DFT results

At the PBE+D3 level, HfAu3 (Pmmn, #59) shows a cell volume per atom of 17.8 Å³/atom.
According to GGA-PBE, CrB-type scandium monosilicide (Cmcm, #63) has a cell volume per atom of 18.1 Å³/atom.
At the r2SCAN+D4 level, yttrium vanadate (YVO4) (I41/amd, #141) shows a cell volume per atom of 13.2 Å³/atom. Experiment gives YVO4 (I41/amd) a volume of 13.28 Å³/atom (diffraction).
According to PBE+D3, Ce3Ga3Ge2O10S3 (P-62c, #190) has a cell volume per atom of 15.7 Å³/atom.
According to r2SCAN+rVV10, α-beryllium monoxide has a cell volume per atom of 6.8 Å³/atom. Experiment gives it a volume of 6.90 Å³/atom (diffraction).
According to PBE+D3, rock-salt europium monotelluride has a cell volume per atom of 33.1 Å³/atom. When it is measured, the volume is 35.68 Å³/atom (diffraction).
According to HSE06+D3, alpha-trimagnesium dibismuthide (P-3m1, #164) has a cell volume per atom of 26.0 Å³/atom.
At the r2SCAN0 level, barium manganese trioxide (BaMnO3) (P63mc, #186) shows a cell volume per atom of 13.5 Å³/atom. Measurements on BaMnO3 (P63/mmc) find a volume of 13.54 Å³/atom (diffraction).
At the r2SCAN+D3 level, Re4Si7 (Cm) shows a cell volume per atom of 13.5 Å³/atom.
At the GGA-PBE level, BaLa2In2S7 (Pbam, #55) shows a cell volume per atom of 25.1 Å³/atom.
At the optB86b-vdW level, Nb2C (Pnma) shows a cell volume per atom of 14.0 Å³/atom.
At the HSE06+D3 level, Tl2CdSnSe4 (I-42m) shows a cell volume per atom of 26.6 Å³/atom.
At the GGA-PBEsol level, Pb2NbO2(SeO3)2Cl (P21, #4) shows a cell volume per atom of 16.4 Å³/atom. Measurements on Pb2NbO2(SeO3)2Cl (P21) find a volume of 16.40 Å³/atom (293 K, diffraction).
According to revPBE+D3, tetragonal perovskite barium metatitanate has a cell volume per atom of 12.9 Å³/atom. When it is measured, the volume is 12.85 Å³/atom (diffraction).
According to HSE06+D3, Bi4Ge3O12 (I-43d) has a cell volume per atom of 15.0 Å³/atom. Measurements on it find a volume of 15.22 Å³/atom (diffraction).
According to GGA-PBE, Re2O7 (P212121) (remark: it relaxed far from the starting structure) has a cell volume per atom of 17.1 Å³/atom. In experiments on it, the volume is 14.38 Å³/atom (diffraction).
At the r2SCANh level, CsTmCdTe3 (Cmcm, #63) shows a cell volume per atom of 37.6 Å³/atom. In experiments on it, the volume is 36.54 Å³/atom (293 K, diffraction).
According to LDA, B3 beryllium telluride has a cell volume per atom of 21.4 Å³/atom.
According to BLYP, olivine lithium manganese(II) phosphate has a cell volume per atom of 11.3 Å³/atom. Experimentally, it has a volume of 10.81 Å³/atom (diffraction).
According to HSEsol, thorium oxide selenide (ThOSe) (P4/nmm, #129) has a cell volume per atom of 18.5 Å³/atom. As measured, ThOSe (P4/nmm) has a volume of 18.88 Å³/atom (100 K, diffraction).
According to MS2, Cd4P2I3 (Pbca, #61) has a cell volume per atom of 29.0 Å³/atom. In experiments on Cd4P2I3 (Pbca), the volume is 28.83 Å³/atom (diffraction).
According to r²SCAN, YbTe (Fm-3m) has a cell volume per atom of 30.9 Å³/atom. Experiment gives it a volume of 32.31 Å³/atom (diffraction).
At the MS2 level, yttrium tritelluride (YTe3) (Cmcm, #63) shows a cell volume per atom of 29.8 Å³/atom.
At the BEEF-vdW level, matlockite-type lead bromide fluoride shows a cell volume per atom of 25.4 Å³/atom. Experimentally, it has a volume of 22.10 Å³/atom (diffraction).